Q: What does revTPSS give for Cu4AlGaO7 (P63/mmc, No. 194)?
A: The density of states within about 0.4 eV of the Fermi level is 0.633 states/eV per atom, the spin polarisation near the Fermi level is -43.54 % and the largest spin moment on one atom is 0.559 μB.

Task: estimate the PBEsol result for TaGe2 (Pnma, No. 62) (+1.5% uniaxial strain along [100]).
Answer: density of states within about 0.4 eV of the Fermi level 0.463 states/eV per atom, energy relative to the unstrained cell 2.318 meV/atom and uniaxial stress, positive in tension 3.229 GPa

Q: What does mTASK give for KRuO3 (Pm-3m, No. 221)?
A: The density of states within about 0.4 eV of the Fermi level is 0.672 states/eV per atom.

Q: What does LDA give for SnWS3Se (C2/m, No. 12)?
A: The density of states within about 0.4 eV of the Fermi level is 0.456 states/eV per atom.

Q: What does r2SCAN give for Sc4SiGe3 (Cm, No. 8) (Cm order)?
A: The density of states within about 0.4 eV of the Fermi level is 0.478 states/eV per atom.

Task: estimate the r2SCAN result for CrRh2S4 (Fd-3m, No. 227) (remark: doubtful: the average over energy may be far from the value at the Fermi level itself, and can even change the other way).
Answer: density of states within about 0.4 eV of the Fermi level 0.580 states/eV per atom

Q: What does r2SCAN give for FeCo2B (Pnma) (-1.2% biaxial strain in the (010) plane)?
A: The density of states within about 0.4 eV of the Fermi level is 0.644 states/eV per atom, the spin polarisation near the Fermi level is -57.00 %, the largest spin moment on one atom is 2.813 μB, the energy relative to the unstrained cell is 2.943 meV/atom and the mean in-plane stress, positive in tension is -4.330 GPa.

Q: What does PBEsol give for L10 PtFe (remark: not the ground state)?
A: The density of states within about 0.4 eV of the Fermi level is 1.184 states/eV per atom, the largest spin moment on one atom is 2.817 μB, the magnetocrystalline anisotropy (positive for an easy axis) is -1.562 meV/atom, the magnetocrystalline anisotropy per volume (positive for an easy axis) is -18.80 MJ/m³ and the orbital moment of the most magnetic element is 0.072 μB.
When PtFe (P4/mmm) is measured, the ordered moment is 2.8 μB (for Fe, by neutron diffraction, on a bulk sample). When PtFe (L1_0, P4/mmm) is measured, the magnetic anisotropy constant is 7 MJ/m³ (uniaxial).

Task: estimate the MS-B86bl result for Pb5Ge6C (Pm).
Answer: density of states within about 0.4 eV of the Fermi level 0.408 states/eV per atom

Task: estimate the LDA result for Ag2CrO2 (P-3m1, No. 164) (spins up-up-down).
Answer: density of states within about 0.4 eV of the Fermi level 0.524 states/eV per atom, spin polarisation near the Fermi level 16.73 % and largest spin moment on one atom 2.071 μB

Task: estimate the PBEsol result for PtSiGe (I-4, No. 82).
Answer: density of states within about 0.4 eV of the Fermi level 0.342 states/eV per atom and energy relative to the P4/nmm order 15.42 meV/atom

Task: estimate the PBEsol result for CrMoP2 (P-6m2, No. 187) (P-6m2 order with 6% unlike pairs).
Answer: density of states within about 0.4 eV of the Fermi level 0.527 states/eV per atom and energy relative to the P-6m2 order with 12% unlike pairs 3.350 meV/atom

Task: estimate the r2SCAN result for Hf3Ta2WN6 (P3m1, No. 156) (+3% uniaxial strain along [11-20]).
Answer: density of states within about 0.4 eV of the Fermi level 0.323 states/eV per atom, energy relative to the unstrained cell 13.60 meV/atom and uniaxial stress, positive in tension 13.61 GPa

Task: estimate the PBEsol result for Os2Ni9As (P4/mmm).
Answer: density of states within about 0.4 eV of the Fermi level 1.500 states/eV per atom

Q: What does r2SCAN give for AuCu5 (Pmmn, No. 59) (-1.5% uniaxial strain along [001])?
A: The density of states within about 0.4 eV of the Fermi level is 0.290 states/eV per atom, the energy relative to the unstrained cell is 1.462 meV/atom and the uniaxial stress, positive in tension is -2.661 GPa.

Q: What does PBEsol give for Fe9Al2Ga (C2/c, No. 15)?
A: The density of states within about 0.4 eV of the Fermi level is 1.028 states/eV per atom, the spin polarisation near the Fermi level is -20.44 %, the largest spin moment on one atom is 2.378 μB and the energy relative to the Immm order is -0.042 meV/atom.